DFT results

At the rev-vdW-DF2 level, PbSnO$_2$ (P2$_1$/m, no. 11) shows a unit-cell parameter a of 4.976 angstrom, a b of 3.969 angstrom, a cell length c of 7.797 angstrom, a mass per unit volume of 7.721 g/cm^3, an average nearest-neighbor distance of 2.229 angstrom and a β (conventional cell) of 91.16 °.
Experiment gives CuAsS (Pnma) a = 11.347, b = 3.753, c = 5.453 Å (298 K, diffraction, on the paper's own axes). Experiment gives CuAsS (lautite, Pna21) a density of 4.9 g/cm³. At the DFT (PBE) level, lautite (CuAsS) shows a unit-cell parameter a of 11.43 angstrom, a b of 3.830 angstrom, a cell length c of 5.471 angstrom, a mass per unit volume of 4.729 g/cm^3 and an average nearest-neighbor distance of 2.299 angstrom.
At the PBE+U level, CuV$_2$O$_4$ (P$\bar{1}$, no. 2) shows a unit-cell parameter a of 5.964 angstrom, a b of 6.015 angstrom and a cell length c of 6.018 angstrom.
According to DFT (PBEsol), CdZnO$_2$ (P3m1, no. 156) has a unit-cell parameter a of 3.378 angstrom, a cell length c of 16.85 angstrom, a mass per unit volume of 6.277 g/cm^3, an average nearest-neighbor distance of 2.045 angstrom, a shortest Zn–X distance (X in the first shell) of 1.940 angstrom and a longest Zn bond length in the first coordination shell of 2.029 angstrom.
Measurements on BaBiO3 (C2/m) find a = 6.182, b = 6.136, c = 8.663 Å (monoclinic distorted perovskite, ceramic, 300 K, X-ray powder diffraction, on the paper's own axes). Measurements on BaBiO3 (orthorhombic) find a density of 7.88 g/cm³. At the DFT (PBEsol) level, monoclinic barium bismuthate (C2/m, no. 12) shows a unit-cell parameter a of 10.61 angstrom, a b of 6.134 angstrom, a cell length c of 6.199 angstrom, a mass per unit volume of 7.951 g/cm^3, an average nearest-neighbor distance of 2.264 angstrom and a β (conventional cell) of 125.3 °.
Experimentally, HfS2 (P-3m1) has a = 3.64 Å (hexagonal) and a density of 6.18 g/cm³ (pycnometry). According to PBE+D3(BJ), 1T-hafnium disulfide (P$\bar{3}$m1, no. 164) has a unit-cell parameter a of 3.606 angstrom, a cell length c of 5.768 angstrom, a mass per unit volume of 6.204 g/cm^3 and an average nearest-neighbor distance of 2.541 angstrom.
According to DFT (PBE), ZrTi$_2$Si$_2$Ge (Cmmm, no. 65) (at a pressure of 10 GPa) has a unit-cell parameter a of 3.695 angstrom, a b of 4.347 angstrom, a cell length c of 11.30 angstrom, a mass per unit volume of 5.777 g/cm^3, an average nearest-neighbor distance of 2.595 angstrom and a shortest Zr–X distance (X in the first shell) of 2.727 angstrom.
At the DFT (PBE) level, LaPb$_2$TaO$_6$ (R$\bar{3}$, no. 148) shows a unit-cell parameter a of 6.225 angstrom, a cell length c of 14.23 angstrom, a mass per unit volume of 8.657 g/cm^3, an average nearest-neighbor distance of 2.173 angstrom, a shortest Ta–X distance (X in the first shell) of 2.019 angstrom and a longest Ta bond length in the first coordination shell of 2.019 angstrom.
According to DFT (PBE), CrFeB$_8$ (C2/m, no. 12) has a unit-cell parameter a of 7.114 angstrom, a b of 2.952 angstrom, a cell length c of 7.096 angstrom, a mass per unit volume of 4.378 g/cm^3, an average nearest-neighbor distance of 1.782 angstrom and a β (conventional cell) of 98.45 °.
At the DFT (PBE) level, B4NdNi4 (P4_2/n) shows a unit-cell parameter a of 7.222 angstrom and a cell length c of 3.734 angstrom.
As measured, unstrained Sr2GaTaO6 (I4/m) has a = 5.577 Å (X-ray powder diffraction). At the DFT (PBEsol) level, Sr2GaTaO6 (I4/m) (-1% uniaxial strain along [001]) shows a unit-cell parameter a of 5.568 angstrom, a cell length c of 7.856 angstrom, a mass per unit volume of 7.116 g/cm^3, an average nearest-neighbor distance of 2.099 angstrom, a shortest O–X distance (X in the first shell) of 1.957 angstrom and a longest O bond length in the first coordination shell of 1.988 angstrom.
At the DFT (PBE) level, an atomically thin sheet of boron nitride shows a unit-cell parameter a of 2.511 angstrom, an average nearest-neighbor distance of 1.450 angstrom, a height difference Δz between the highest and lowest atoms of 0.000 angstrom, a shortest N–X distance (X in the first shell) of 1.450 angstrom and a longest N bond length in the first coordination shell of 1.450 angstrom.
Experiment gives Sr2MnO4 (I4/mmm) a = 3.79, c = 12.43 Å (K2MgF4 type). At the DFT (PBE) level, K2NiF4-type Sr$_2$MnO$_4$ shows a unit-cell parameter a of 3.812 angstrom, a cell length c of 12.62 angstrom, a mass per unit volume of 5.326 g/cm^3, an average nearest-neighbor distance of 2.100 angstrom, a shortest O–X distance (X in the first shell) of 1.906 angstrom and a longest O bond length in the first coordination shell of 1.966 angstrom.
According to DFT (PBEsol), GeSb$_2$Se$_4$ (I$\bar{4}$m2, no. 119) has a unit-cell parameter a of 5.648 angstrom, a cell length c of 11.14 angstrom, a mass per unit volume of 5.906 g/cm^3, an average nearest-neighbor distance of 2.791 angstrom, a shortest Ge–X distance (X in the first shell) of 2.746 angstrom and a longest Ge bond length in the first coordination shell of 2.824 angstrom.
In experiments on unstrained EuCo2Al9 (P6/mmm), a = 7.865, c = 3.898 Å (293 K, diffraction). At the DFT (PBE) level, EuCo$_2$Al$_9$ (P6/mmm, no. 191) (uniaxially strained by +3% along [1$\bar{1}$00]) shows a unit-cell parameter a of 8.038 angstrom, a cell length c of 3.855 angstrom, a mass per unit volume of 4.025 g/cm^3, an average nearest-neighbor distance of 2.518 angstrom, a shortest Eu–X distance (X in the first shell) of 3.478 angstrom and a longest Eu bond length in the first coordination shell of 4.019 angstrom.
At the DFT (PBEsol) level, MgNi$_3$O$_4$ (R$\bar{3}$m, no. 166) (at a pressure of 1.5 GPa) shows a unit-cell parameter a of 5.840 angstrom, a cell length c of 7.128 angstrom, a mass per unit volume of 6.256 g/cm^3, an average nearest-neighbor distance of 2.062 angstrom, a shortest Ni–X distance (X in the first shell) of 2.062 angstrom and a longest Ni bond length in the first coordination shell of 2.062 angstrom.
When unstrained La3AgSiS7 (P63) is measured, a = 10.421, c = 5.785 Å (293 K, diffraction). According to DFT (PBE), La$_3$AgSiS$_7$ (P6$_3$, no. 173) (-1.5% biaxial strain parallel to (0001)) has a unit-cell parameter a of 10.33 angstrom, a cell length c of 5.914 angstrom, a mass per unit volume of 4.720 g/cm^3, an average nearest-neighbor distance of 2.433 angstrom, a shortest La–X distance (X in the first shell) of 2.908 angstrom and a longest La bond length in the first coordination shell of 3.724 angstrom.
At the DFT (PBEsol) level, Ag$_3$Cu$_3$Sn$_2$ (Pmm2, no. 25) (-1.5% biaxial strain parallel to (001)) shows a unit-cell parameter a of 4.464 angstrom, a b of 5.677 angstrom, a cell length c of 5.064 angstrom, a mass per unit volume of 9.725 g/cm^3, an average nearest-neighbor distance of 2.729 angstrom and a shortest Cu–X distance (X in the first shell) of 2.672 angstrom.
At the DFT (PBE) level, PbTiO2S (Amm2) (at 8 GPa) shows a unit-cell parameter a of 4.784 angstrom, a b of 5.582 angstrom, a cell length c of 5.621 angstrom, a mass per unit volume of 7.061 g/cm^3, an average nearest-neighbor distance of 2.111 angstrom and a shortest Ti–X distance (X in the first shell) of 1.800 angstrom.
According to PBE+U, BaCrSi$_3$O$_9$ (P$\bar{6}$c2, no. 188) has a unit-cell parameter a of 6.679 angstrom and a cell length c of 9.791 angstrom.
At the DFT (PBEsol) level, CuAgAl$_2$Se$_4$ (I$\bar{4}$, no. 82) (+1% biaxial strain parallel to (001)) shows a unit-cell parameter a of 5.779 angstrom, a cell length c of 10.96 angstrom, a mass per unit volume of 4.913 g/cm^3, an average nearest-neighbor distance of 2.435 angstrom, a shortest Cu–X distance (X in the first shell) of 2.424 angstrom and a longest Cu bond length in the first coordination shell of 2.424 angstrom.
According to DFT (PBEsol), SiGe (Cm) has a unit-cell parameter a of 17.09 angstrom, a b of 3.936 angstrom, a cell length c of 7.866 angstrom, a mass per unit volume of 3.898 g/cm^3, an average nearest-neighbor distance of 2.391 angstrom and a β (conventional cell) of 103.3 °.
Measurements on Y2GeO5 (C2/c) find b = 6.829 Å (300 K, powder XRD, on the paper's own axes). Measurements on unstrained Y2GeO5 (phase not stated) find a density of 4.83 g/cm³. At the DFT (PBE) level, yttrium oxyorthogermanate (C2/c, no. 15) (+0.8% biaxial strain parallel to (001)) shows a unit-cell parameter a of 15.05 angstrom, a b of 6.976 angstrom, a cell length c of 10.55 angstrom, a mass per unit volume of 4.670 g/cm^3, an average nearest-neighbor distance of 1.936 angstrom and a shortest Ge–X distance (X in the first shell) of 1.763 angstrom.
According to PBE+U, Ca$_2$Cr$_2$SiO$_7$ (P$\bar{4}$2$_1$m, no. 113) has a unit-cell parameter a of 7.685 angstrom and a cell length c of 5.497 angstrom.